[PET-MAD-S 1.6 (machine-learned potential)] SnZnN₂ (P-6m2): volume per atom = 13 Å³/atom
[PET-OMat-S (machine-learned potential)] magnesite (MgCO₃): volume per atom = 10 Å³/atom [lab value: volume = 9.31 Å³/atom (297 K, diffraction)]
[SevenNet-l3i5 (machine-learned potential)] B2 ScRu (Pm-3m), -1.5% uniaxial strain along [110]: lowest optical-branch frequency at the BZ center (negative for an imaginary mode) = 164.4 cm⁻¹
[DFT-PBE] Ba4Zn2AsPBi2 (Cm), -1.5% biaxial strain in the (001) plane: longest Bi–neighbour distance in the first coordination sphere = 2.928 angstrom, strain component in the direction normal to (001) = 1.171 %
[PBE+U] Eu2CrC2 (Pnma): magnetic moment = 2.7 μB/atom
[TPSS] C₅Si₇ (P3m1), [1-100], [0001] shear strain component = +5.4%: calculated band gap = 0.0 eV
[DFT-PBE] ordered Sn₀.₀₆₂₅Ge₀.₀₆₂₅Si₀.₈₇₅ (P-42m): harmonic mean of the directional hole effective masses = 0.209 m0
[MACE-MPA-0 (machine-learned potential)] K2Zn6O7 (P42/mnm): ΔHf = -1.5 eV atom⁻¹
[MACE-MPA-0 (machine-learned potential)] Y₂PTe₂O (P-3m1): volume per atom = 22 Å³/atom
[DFT-PBEsol] MoCrCN (P3m1), (0001) biaxial strain, ε = -2%: DOS(EF) = 0.700 states/eV per atom, mean Fermi speed = 2.160 10⁵ m/s, spin polarization near the Fermi level = 54.23 %, maximum site-projected spin moment = 0.721 μ_B, strain energy = 6.105 meV/atom, ⟨σ∥⟩ (tension positive) = -4.951 GPa
[SevenNet-l3i5 (machine-learned potential)] Au₂Li (P-3m1), biaxially strained by +3.6% in the (0001) plane, cell otherwise fixed (remark: without LO-TO splitting): highest Γ-point phonon frequency = 371 cm⁻¹
[PBEsol+U] CdZn₂Mg₃Te₆ (P31m): volume per atom = 32 Å³/atom
[DFT (r2SCAN)] rock salt VC, at p = 12 GPa: volume per atom = 9 Å³/atom [lab value: VC (Fm-3m) at ambient pressure: volume = 9.14 Å³/atom (diffraction)]
[TPSS] ZrSiC₂ (R3m): calculated lowest direct bandgap = 1.032 eV
[AM05] KRb₂AsF₆ (Fm-3m) (remark: doubtful): electron effective mass m* = 1.30 m0
[DFT-PBE] LuAl3O6 (R3) (remark: without LO-TO splitting): highest Γ-point phonon frequency = 709 cm⁻¹